PBE+D3(BJ) gives 2H-SnS2 in P-3m1 a softest optical mode frequency at q = 0 (negative if unstable) of 199.9 cm⁻¹, a relative permittivity εr (electronic contribution, averaged over directions) of 8.362 and a long-wavelength index of refraction (isotropic average) of 2.892. In experiments on it, the electronic permittivity is 5.7 (along c, infrared reflectivity) and the refractive index is 2.72 (CdI2 type, single crystal, at 2100 nm, in the basal plane, 300 K, reflectivity). MACE-MPA-0 (machine-learned potential) gives the sodium germanide NaGe5 in P-42_1m (ε_[110] = -2%, uniaxial) a V/N of 22 Å³/atom. DFT (r2SCAN) predicts that gamma-TiAl in P4/mmm has an E_f of -0.5 eV atom⁻¹. In experiments on it, the formation enthalpy is -72.7 kJ/mol, or -0.377 eV per atom. WC predicts that Au in Im-3m has a mean Fermi speed of 14.05 10⁵ m/s. DFT (PBE) gives rock-salt SY in Fm-3m a cell length a of 5.528 Å, a crystallographic density Dx of 4.758 g/cm3 and an average nearest-neighbor distance of 2.764 Å. Experiment gives it a = 5.47 Å (NaCl type, at 1:1 composition, vacancies on both sublattices) and a density of 4.92 g/cm³ (cubic). SevenNet-l3i5 (machine-learned potential) gives GeScSiW in Pmc2_1 (remark: doubtful: it relaxed to a cell whose proportions differ from the given one's by over 8%; without LO-TO splitting) a top zone-centre optical mode of 388 cm⁻¹. PBE+D3(BJ) gives intermetallic Na2CuBi in Fm-3m (at p = 8 GPa) an average DOS within approximately ±0.2 eV of the Fermi level of 0.392 states/eV per atom and a mean Fermi speed of 6.492 10⁵ m/s. DFT (PBEsol) predicts that the lanthanum scandium silicide LaScSi in I4/mmm has a crystallographic density Dx of 4.824 g/cm3, an average nearest-neighbor distance of 2.957 Å, a cell length a of 4.280 Å, a length of lattice vector c of 15.93 Å and a mean bond length between the Si site and its 9 nearest neighbours of 3.038 Å. In experiments on LaScSi (I4/mmm), c = 16.051 Å (300 K, neutron powder diffraction).